Simulation summary

Crystal, Symmetry, Case, Theory, Remark, Result, observed
InBO3, C2, -, G0W0 with spin-orbit coupling, -, theoretical bandgap 5.36 eV, InBO3 (R-3c): band gap = 5.4 eV (powder)
NaSr4GdAg6(AsO4)6, P-1, -, r²SCAN, the magnetic order is undecided, net magnetic moment μ 0.17 μ_B/atom, -
BaZrGe₃O₉(101̄0), P6̄c2, -, r²SCAN, may be polar, surface energy σ 1.28 J m-2, -
TlAgMgCdSe4, P2221, neutral Tl vacancy, r²SCAN, -, change in total cell magnetization due to one vacancy 1 Bohr magnetons, -
scandium zirconium ruthenium telluride (ScZr₃Ru₄Te₄), P4̄3m, (110) facet, r²SCAN, -, "r2SCAN E_ads(CH₄, molecular) -0.25 eV", -
SrThCu₂Ge₂N₂, P4mm, -, GGA-PBEsol, -, formation enthalpy -0.71 eV/atom, -
B₁₁C₁₂N₉, P6̄m2, species: N2, r²SCAN, -, decomposition energy per N₂ released 5.20 eV per molecule; first-step weight loss due to N₂ release 32.4 %, -
Hf₄AsN₄Te, P3̄m1, -, r²SCAN, -, theoretical density 10.25 g/cc; energy of cohesion 6.57 eV/atom; Fermi-level density of states 0.13 per eV per atom, -
Mg3BeAl4Si4C9, Cmcm, -, r²SCAN, -, optical dielectric constant calculated with r2SCAN 7.27, -
In₂TeSe₄, I4/m, -, r2SCAN+rVV10, -, compression modulus 25 GPa, -
Fe₂O(NO₃)₄(101̄), C2/c, -, r2SCAN+U+rVV10, -, surface energy σ 0.16 J m-2, -
BaLa₂GeSe₂, Pmma, -, r2SCAN+rVV10, -, net magnetic moment μ 0.00 μ_B/atom, -
V3F14, P21/c, -, r2SCAN+rVV10, the magnetic order is undecided, highest magnetic moment on any atom 0.71 Bohr magnetons; Js 0.05 T; energy advantage of parallel spin alignment over the best alternative arrangement 0.0 meV per magnetic atom, -
scandium oxide fluoride (ScOF), R3̄m, -, r2SCAN+rVV10, -, average volume per atom 10.7 Å³ per atom, ScOF (P21/c): volume = 11.46 Å³/atom (diffraction)
AuGa₂₄B₇N₃₂, P1, -, HSE, the magnetic order is undecided, net magnetic moment μ 0.03 μ_B/atom, -
ZrNi4Sn, F-43m, -, r²SCAN, -, "transport spin polarisation Pt (negative for minority spin) -7 %; min. plasma freq. over all directions 2.77 eV; maximum directional plasma frequency ωp,max 2.77 eV; ρλ product 15.4 10⁻¹⁶ Ω m²; product of bulk resistivity and mean free path along the most favourable axis 15.4 10⁻¹⁶ Ω m²; resistivity–mean free path product along the least favorable axis 15.4 10⁻¹⁶ Ω m²", -
AlAsSe, Pm, -, DD-r2SCANH with spin-orbit coupling, -, theoretical bandgap 2.02 eV, -
Li₃Zn₂Be₂Al₃S₁₀, P1, -, r²SCAN, -, net magnetic moment μ 0.00 μ_B/atom, -
Ca-Ni-Al compound CaNi₃Al₂, P4/nmm, -, r²SCAN, -, theoretical density 4.42 g/cc; ΔE vs. competing phases 120 meV/atom; energy of cohesion 4.24 eV/atom; Fermi-level density of states 0.48 per eV per atom, -
Mg3Co4ZnSnGe3, P4/nmm, "(001) surface, slab: large", r²SCAN, -, E_ads(C) from r2SCAN 4.22 eV; r2SCAN-calculated adsorption energy E_ads for CH₃ 0.58 eV; E_ads(C) − E_ads(CH₃) (r²SCAN) 3.64 eV, -
CdSb₂O₆, P321, -, r²SCAN, -, net magnetic moment μ 0.00 μ_B/atom, -
zinc beryllium selenide (Zn₄Be₁₂Se₁₅), I4̄3m, -, HSE, -, theoretical bandgap 3.20 eV, -
NaLaOTe(001), P4/nmm, -, "HSE06, as a correction to r2SCAN+rVV10", -, HSE06 E_vac − E_VBM at the most stable surface 3.59 eV; HSE06 electron affinity 0.72 eV, -
Li4Sr2SbTe2Br, P3m1, -, r2SCAN+rVV10, -, formation enthalpy -1.33 eV/atom, -